Calculated properties

O6 Pb2 Ti1 Zr1 (P4/mmm, no. 123) | GGA-PBEsol | hole mass (harmonic mean over directions) 0.433 m_e
zinc-blende beryllium monoxide | GGA-PBEsol | calculated band gap 6.71 eV [measured: BeO (P63mc): band gap 10.4 eV]
O6 Sb2 W1 (Aea2, no. 41), -3% isotropic strain within the (001) plane | MACE-MPA-0+D3(BJ) (machine-learned potential) (remark: doubtful: it relaxed to a cell whose proportions differ from the given one's by over 8%) | energy relative to the unstrained cell 14.74 meV/atom | mean in-plane stress, positive in tension -5.807 GPa
hexagonal diamond elemental silicon | PET-OMAD-S (machine-learned potential) | volume 20.0 Å³ per atom [measured: Si (Fd-3m): volume 20.02 Å³/atom (diffraction)]
VTiSi4 (F222) | PET-OMat-S (machine-learned potential) | bulk modulus 157 GPa
Co1 Ge2 Ni2 Pd1 Si2 (Pm, no. 6) | r2SCAN meta-GGA | energy of formation -0.33 eV per atom
CuZr (Cmcm) | rev-vdW-DF2 | volume 17.5 Å³ per atom
Al1 Ga1 Ru2 (Fm-3m, no. 225), with the lattice vectors of GaNi2Al | r2SCAN meta-GGA | elastic constant C44 206.3 GPa | Poisson's ratio (Hill average) 0.308 | longitudinal speed of sound in a polycrystal 7.590 km/s | transverse speed of sound in a polycrystal 4.001 km/s | elastic Debye temperature 585.0 K
Fe1 Rh1 (Pm-3m, no. 221), with the lattice vectors of CoFe | PW91 | density of states within about 0.2 eV of the Fermi level 1.461 states/eV per atom | mean Fermi velocity 3.642 10⁵ m/s | spin polarisation near the Fermi level -27.15 % | largest spin moment on one atom 2.459 μB [measured: unstrained Fe1 Rh1 (Pm-3m): ordered moment 3.3 μB (for Fe, in the antiferromagnetic phase, by neutron diffraction)]
Sn3 Te8 Ti1 (R-3m, no. 166) | vdW-DF-cx | calculated band gap 0.00 eV
orthorhombic CaHfO3 (Pnma), +1.5% biaxial strain in the (100) plane, other dimensions held | DFT-LDA | mean distance to the nearest neighbour 2.122 Å | shortest distance from Hf to its first shell of neighbours 2.066 Å | longest distance from Hf to its first shell of neighbours 2.082 Å
Hf1 Se4 Sn1 (I41/a, no. 88) | PET-OMAD-S (machine-learned potential) | energy of formation -0.71 eV per atom
Mo1 Ta1 (Pm-3m, no. 221) | MS2 | energy of formation -0.19 eV per atom
Mn1 Nb1 P2 (P-3m1, no. 164), with the lattice vectors of MnVP2 | GGA-PBE | net moment 0.31 μB per atom
Hf1 O6 Pb2 Ti1 (P4mm, no. 99) | TPSS (remark: doubtful) | mean electron mass 1.00 electron masses
AgAl (P-6m2), +2.4% biaxial strain in the (0001) plane, other dimensions held | GGA-PBEsol (remark: without LO-TO splitting) | top optical phonon 243 cm⁻¹